Computed values

MoSeTe in P-6m2, -1% biaxial strain in the (0001) plane by GW (G₀W₀@PBE) (remark: doubtful) => calculated band gap 1.06 eV
LaBiFe₂O₆ in R3 by r2SCAN => calculated band gap 0.44 eV [experimental value: LaBiFe2O6 (orthorhombic perovskite, Pnma): band gap 2.17 eV (ceramic, UV-Vis-NIR diffuse reflectance)]
CCOC in I4/mmm, +2.4% shear strain between [110] and [001] by PBEsol => calculated band gap 0.00 eV [experimental value: unstrained Ca2CuO2Cl2 (I4/mmm): band gap 2.0 eV (single crystal, 77 K, scanning tunnelling spectroscopy)]
lithium metatantalate in Pnma by PBE => calculated band gap 2.69 eV [experimental value: LiTaO3 (R3c): band gap 4.7 eV]
cohenite (triiron carbide), -2% uniaxial strain along [001] by PBE => calculated band gap 0.00 eV [experimental value: unstrained Fe3C (Pnma): band gap 0 eV (a metal, no gap)]
HgTe in P3221 by GW (G₀W₀@PBE) => calculated band gap 0.75 eV [experimental value: HgTe (F-43m): band gap 0 eV (a semimetal, at an unstated temperature)]
Sr₃Si₂As₄ in C2/c by PBE0@PBE => calculated band gap 2.22 eV
RbCl in Pm-3m, -1.2% biaxial strain in the (110) plane by PBEsol => calculated band gap 4.97 eV [experimental value: unstrained RbCl (Fm-3m): band gap 8.3 eV]
ordered Ba₀.₅Sr₀.₅Hf₀.₅Ti₀.₅O₃ in Pmmm by rev-vdW-DF2 => calculated band gap 2.26 eV
TlCuSnN₂ in P4̄m2 by BLYP => calculated band gap 0.00 eV
Ac in Fm-3m by optB86b-vdW => calculated band gap 0.00 eV
fluorite-type strontium dichloride, -2% biaxial strain in the (001) plane by GW (G₀W₀@PBE) => calculated band gap 7.62 eV [experimental value: unstrained SrCl2 (Fm-3m): band gap 7.5 eV (Cl K and L2)]
LaLuAl₂O₆ in P3̄m1 by AM05 => calculated band gap 3.35 eV
rock-salt calcium monosulfide, +2% uniaxial strain along [001] by PBEsol => calculated band gap 2.29 eV [experimental value: unstrained CaS (Fm-3m): band gap 4.41 eV]
tungsten(VI) sulfide in P4/nmm, at 6 GPa by HSE06 => calculated band gap 0.00 eV
TaW₂MoP₄ in Cm, +1.6% biaxial strain in the (001) plane by PBE => calculated band gap 0.00 eV
Li12Au4SO11 in Amm2 by PBE0@PBE => calculated band gap 3.60 eV
Ca₂AlSb in Amm2 by PBE+D3(BJ) => calculated band gap 0.00 eV
ditantalum pentoxide in Cmmm, +1% biaxial strain in the (001) plane by PBEsol => calculated band gap 2.09 eV [experimental value: unstrained Ta2O5 (phase not stated): band gap 4.0 eV (approximate)]
RuCoNiSi₆ in P3m1, at 20 GPa by r2SCAN+rVV10 => calculated band gap 0.00 eV
InBN2 in Pmn21 by GW (G₀W₀@PBE) => calculated band gap 1.95 eV
YYbAl₂O₆ in P3̄m1 by PBEsol (remark: doubtful; 4f levels left out) => calculated band gap 3.62 eV
ordered In₀.₇₅Ga₀.₂₅As in R3m, on the lattice of In3GaP4 by r2SCAN+D4 => calculated band gap 0.45 eV [experimental value: unstrained In0.75Ga0.25As (alloy, F-43m): band gap 0.57 eV (12 K, band-to-band photoluminescence peak)]
wurtzite lithium bromide by PBE0@PBE => calculated band gap 6.88 eV [experimental value: LiBr (Fm-3m): optical gap 7.2 eV (lowest absorption peak)]
w-BN in P63mc by HSE06 => calculated band gap 6.66 eV [experimental value: BN (hexagonal, P63/mmc): band gap 6.4 eV (approximate)]
ordered YSc₀.₅In₀.₅N₂ in P2/m by r2SCAN => calculated band gap 1.21 eV
germanium(IV) oxide in P4₂/mnm, on the lattice of TiO2 by r2SCAN => calculated band gap 0.85 eV [experimental value: unstrained GeO2 (rutile, P42/mnm): band gap 4.68 eV]
titanium(II) chloride in P3̄m1, at 1.5 GPa by HSE06 => calculated band gap 0.00 eV
VMoS₂Se₂ in P6̄m2, on the lattice of WMoS2Se2 by PBE => calculated band gap 0.00 eV
Ag5CuSn2 in Pm, +2% uniaxial strain along [010] by PBE => calculated band gap 0.00 eV
Ga₂BAl₃N₆ in P31m, +2% biaxial strain in the (0001) plane by HSE06@PBE => calculated band gap 4.35 eV
Au2Pb in Fd-3m, +2.4% biaxial strain in the (110) plane by PBEsol => calculated band gap 0.00 eV [experimental value: unstrained Au2Pb (Fd-3m): band gap 0 eV (a metal, no gap)]